formula & symmetry & case & experiment & theory & remark & result \\
\hline
CoBr2 & P-3m1 & - & - & RPBE & in its own antiferromagnetic order & magnetization M 0.00 μ_B/atom \\
Sb$_{5}$O$_{7}$I & #14 & - & - & HSE06, corrected for spin-orbit coupling & - & ΔH$_{f}$ -1.18 eV atom⁻¹ \\
C49 zirconium disilicide & - & - & formation enthalpy -159 kJ/mol (C49, 298 K) & HSE06 hybrid DFT & - & ΔH$_{f}$ -0.71 eV atom⁻¹ \\
Ba2SmInTe5 & Cmc21 & - & volume 35.76 Å³/atom (153 K, diffraction) & r²SCAN+rVV10 & - & volume 36.6 Å^3/atom \\
Ba$_{3}$Er$_{2}$P$_{4}$S$_{16}$ & #60 & - & a = 19.078, b = 10.241, c = 12.568 Å (293 K, diffraction, on the paper's own axes) & r²SCAN+D3 & - & unit-cell edge length a 19.066 Å; lattice parameter b 10.220 Å; c 12.553 Å \\
geversite (platinum diantimonide) & - & - & - & RPBE & - & bulk modulus B$_{0}$ 97 GPa \\
Ru$_{2}$MnGe & #225 & - & - & PET-OMATPES (a learned potential that was trained on r²SCAN), at its own relaxed structure and not DFT's & - & volume 13.3 Å^3/atom \\
B20 cobalt monosilicide & #198 & - & - & BEEF-vdW & - & volume 10.9 Å^3/atom \\
orthorhombic CuFe$_{2}$S$_{3}$ & - & - & - & B3LYP & - & elastic modulus C$_{33}$ 98.4 GPa; elastic modulus C$_{44}$ 25.0 GPa; elastic modulus C$_{66}$ 18.8 GPa \\
RhSi (rhodium silicide) & #14 & - & RhSi (P213): formation enthalpy -122.17 kJ/mol, or -0.63312 eV/atom & PET-OMat (a learned potential that was trained on PBE), at its own relaxed structure and not DFT's & - & ΔH$_{f}$ -0.80 eV atom⁻¹ \\
HgCr2Se4 & Fd-3m & - & ordered moment 3 μB (for Cr, 2 K, saturation magnetization per Cr ion) & PBE+D3 & D3 may have made this false & spin magnetic moment of Cr 2.79 μB \\
NaSmP$_{2}$S$_{6}$ & #14 & r²SCAN-relaxed geometry & - & mTASK & 4f levels left out & calculated smallest direct band-gap energy E$_{g}$,dir 4.19 eV \\